Simulation summary

- Pt₂Al₃ (P-3m1), uniaxial [11-20] strain of +2%: DFT-r2SCAN cell volume per atom 16.1 Å3/atom
- Ti3Ag3Pt2 (R-3m): EAM (force field) cell volume per atom 16.5 Å3/atom
- CrNiSi (Pnma), spins up-up-down-down: DFT-PBEsol cell volume per atom 11.4 Å3/atom
- β-As2Te3 (R-3m): rev-vdW-DF2 cell volume per atom 28.1 Å3/atom; vs experiment: As2Te3 (C2/m): volume 28.35 Å³/atom (300 K, diffraction)